[GGA-PBE] Sc2In3Al3N8 (Cmm2), sheared by +1.5% between the [100] and [001] axes: theoretical direct band gap = 1.550 eV
[EAM (force field)] Mg3Al4 (C2/m) (remark: doubtful: it relaxed to a cell whose proportions differ from the given one's by over 8%): wavenumber of the lowest-lying optical phonon at the Brillouin zone centre (negative if imaginary) = 85.03 cm-1
[vdW-DF2] In2GaAlN4 (Cm) (remark: doubtful: it includes the strain energy of another functional's geometry): enthalpy of formation = -0.49 eV/atom
[GGA-PBE] beta-Si3N4 (P63/m), +1% uniaxial strain along [0001] (remark: without LO-TO splitting): maximum zone-center phonon frequency (no LO-TO splitting) = 1019 cm-1 [expt.: unstrained Si3N4 (P63/m): highest zone-centre phonon 1047 cm⁻¹ (Raman)]
[HSE] CrPb2O5 (C2/m): theoretical direct band gap = 3.012 eV
[r²SCAN] YGaN2 (I41/amd): average volume per atom = 12.4 Å3/atom
[SevenNet-0 (machine-learned potential)] MnPtNi2 (Pmm2): wavenumber of the lowest-lying optical phonon at the Brillouin zone centre (negative if imaginary) = 75.49 cm-1
[DFT-LDA] Mg2SnPBr3 (P4/mmm): average volume per atom = 24.2 Å3/atom
[HSE06@PBE] SbSeI (Pnma), +2.4% (100) biaxial strain: theoretical band-gap energy = 1.91 eV [expt.: unstrained SbSeI (Pnma): band gap 1.7 eV (single crystal, indirect)]
[GGA-PBE] Fe3Ag3Se4 (Cm): magnetization M = 1.00 Bohr magnetons per atom
[GGA-PBE] Na4BaS2Br2 (P4/mmm): average volume per atom = 32.5 Å3/atom
[GGA-PBE] Ni2PAsS2 (P21), +1% biaxial strain in the (001) plane: longest As bond length in the first coordination shell = 2.406 angstrom, strain perpendicular to the (001) plane = -0.605 %
[GGA-PBE] InGaAl2N4 (P-4m2): average volume per atom = 12.1 Å3/atom
[GGA-PBEsol] Na4Cr4PAs3 (Pmm2), under uniaxial strain of +2.4% in the [001] direction, other dimensions fixed: mean nearest-neighbour (NN) spacing = 2.607 angstrom, min. Na–1NN distance = 3.061 angstrom, longest Na bond length in the first coordination shell = 3.640 angstrom
[HSEsol] TiGeSi2O8 (P3m1), at 15 GPa: theoretical direct band gap = 6.330 eV
[DFT-LDA] K2AgF4 (C2/m) (remark: doubtful: it includes the strain energy of another functional's geometry): relative energy vs. the Cmmm polymorph = -82.54 meV/atom
[PBE+D3(BJ)] V2O5 (P-1), +1% (100) biaxial strain: unit-cell edge length a = 4.243 angstrom, length of lattice vector b = 6.645 angstrom, unit cell dimension c = 6.759 angstrom, density = 3.276 g/cc, mean nearest-neighbour (NN) spacing = 1.684 angstrom, min. O–1NN distance = 1.598 angstrom [expt.: unstrained V2O5 (Pmmn): density 3.357 g/cm³]
[PET-OMat-S (machine-learned potential)] ZnSnH6 (Imma): enthalpy of formation = 0.31 eV/atom
[PET-MAD-S 1.6 (machine-learned potential)] Sn2CGe (R3m): wavenumber of the lowest-lying optical phonon at the Brillouin zone centre (negative if imaginary) = 62.42 cm-1
[GGA-PBE] HfSn3O8 (P2): enthalpy of formation = -2.10 eV/atom
[SevenNet-0 (machine-learned potential)] fluorite-type SrCl2 (Fm-3m): longitudinal sound velocity vl (polycrystalline) = 4.380 km s⁻¹, transverse sound velocity vt of the polycrystalline aggregate = 2.258 km s⁻¹, Debye characteristic temperature from elastic data = 244.4 K [expt.: longitudinal speed of sound 4.122 km/s (fluorite), transverse speed of sound 2.168 km/s (fluorite, single crystal, 300 K, isotropic Hill average from single-crystal elastic constants, ultrasonic pulse), Debye temperature 236.7 K (fluorite, 298 K, from elastic constants, from Hill average velocities, Brillouin scattering elastic constants)]
[r²SCAN] rock-salt CaTe (Fm-3m): theoretical band-gap energy = 1.98 eV [expt.: optical gap 4.1 eV]
[HSEsol] Mn2PBr (Cm), +2% strain applied along the [100] axis: magnetization M = 0.00 Bohr magnetons per atom
[r²SCAN] Mg2SnSiN4 (C2), at 16 GPa: average volume per atom = 11.2 Å3/atom
[r2SCAN+D3(BJ)] LuYIn2O6 (Imm2): theoretical direct band gap = 2.892 eV
[DFT-LDA] Ru3Al (Fm-3m): elastic tensor component C44 = 99.29 GPa, Poisson's ratio (Voigt–Reuss–Hill average) = 0.440
[GGA-PBE] GaAl2N3 (P3m1), -2% (0001) biaxial strain: average volume per atom = 10.7 Å3/atom
[Stillinger-Weber (force field)] Zn2SeTe (P2) (remark: doubtful: it relaxed to a cell whose proportions differ from the given one's by over 8%): wavenumber of the lowest-lying optical phonon at the Brillouin zone centre (negative if imaginary) = 45.78 cm-1
[WC] Pb2Hf2P3Cl3 (P-6m2) (remark: doubtful): average DOS within approximately ±0.2 eV of the Fermi level = 0.543 states/eV per atom
[HSE03] cubic CoZrF6, +2% (110) biaxial strain: maximum local spin moment = 2.655 μB
[HSE06@PBE] PtS2, two-dimensional structure: theoretical direct band gap = 2.893 eV
[DFT-LDA] MnSe (P4/nmm): magnetization M = 0.60 Bohr magnetons per atom